Computed values

| Compound | Symmetry | Case | expt. | Method | Remark | Result |
|---|---|---|---|---|---|---|
| ScNbFe₄ | #187 | - | - | PET-OMat-S (machine-learned potential) | - | C44 52.54 GPa |
| PbSb2O6 | P-31m | - | - | GLLB-SC | - | calculated E_g (direct) 3.775 eV |
| Sr3ZrHfTiO9 | Amm2 | at 12 GPa | - | r2SCAN | - | d_max from Sr to its first coordination shell 2.899 Å; volumetric strain -5.881 % |
| Tl₂TeCl₆ | #225 | - | - | PBE0@PBE | - | calculated band-gap energy 3.69 eV |
| Na₃YBr₆ | #225 | at a pressure of 4 GPa | - | PBEsol | - | atomic volume 29.2 Å3/atom |
| Al₄Ga₃As₇ | #160 | - | - | LDA | - | calculated band-gap energy 0.61 eV |
| InGaN₂ | #8 | -3% strain applied along the [001] axis | - | PET-MAD-S 1.6 (machine-learned potential) | - | strain-induced change in total energy 7.637 meV/atom; uniaxial stress (tension positive) -6.088 GPa |
| Li₂H₂SeO₅ | #4 | -2.4% [001] uniaxial strain, lateral dimensions fixed | - | PBEsol | - | ⟨d_NN⟩ 1.512 Å; min. H–1NN distance 0.992 Å; d_max from H to its first coordination shell 0.995 Å |
| In₄AlPAs₄ | #8 | -1% isotropic strain within the (010) plane | - | r2SCAN | - | CBM effective mass 0.05 m_0 |
| GeZr₂O₆ | #21 | - | - | HSEsol | - | calculated E_g (direct) 6.191 eV |
| ScMnNi₂P₂ | #31 | - | - | PBEsol | - | atomic volume 12.4 Å3/atom |
| BAs | #194 | - | BAs (F-43m): density 5.22 g/cm³ | rev-vdW-DF2 | - | mass per unit volume 3.902 g/cm³; ⟨d_NN⟩ 1.949 Å; lattice constant a 3.375 Å; mean As-site bond distance (CN = 3) 1.949 Å |
| Cd₃ZnSe₄ | #65 | - | - | AM05 | without LO-TO splitting | highest phonon wavenumber at q = 0 (without LO–TO splitting) 223 1/cm |
| Ag₂NiSn | #216 | -1.5% strain applied along the [001] axis | - | PET-MAD-S 1.6 (machine-learned potential) | - | strain-induced change in total energy 0.011 meV/atom; uniaxial stress (tension positive) -0.013 GPa |
| OsPAs | Pmn21 | - | - | GW (G0W0 from PBE) | - | calculated band-gap energy 1.04 eV |
| 2H-WS2 | P63/mmc | - | WS2 (single layer, P63/mmc): hole mass 0.4 m_e (monolayer, film, 110 K, ARPES) | LDA (VWN) | - | hole effective mass m_h* harmonically averaged over directions 0.682 m_0 |